Calculated properties

PET-OMat-S (machine-learned potential) run on Mn4CoAl5 (P4/mmm) finished: volume = 12.9 Å³/atom
DFT-PBEsol run on ZrSn (Cmcm) finished: volume = 22.4 Å³/atom
rVV10 run on C7H3ClN2O2 (P-1), +0.8% uniaxial strain along [010] finished: volume = 12.1 Å³/atom [experiment: unstrained C7H3ClN2O2 (P-1): volume 12.91 Å³/atom (294 K, diffraction)]
DFT (r2SCAN) run on Ga7N5P2 (I-4m2), -2% uniaxial strain along [001] finished: volume = 13.5 Å³/atom
PET-OMat-S (machine-learned potential) run on Sc5In4Ge (P4/mmm), -1.5% biaxial strain in the (110) plane finished: volume = 21.5 Å³/atom
hybrid DFT (HSE06) run on B1 CaO, -1.2% uniaxial strain along [110] finished: volume = 13.7 Å³/atom [experiment: unstrained CaO (Fm-3m): volume 13.95 Å³/atom (298 K, diffraction)]
hybrid DFT (HSE06) run on Al2Te3 (I41md) finished: volume = 35.9 Å³/atom
AM05 run on NaSrSb (P63/mmc) finished: volume = 31.3 Å³/atom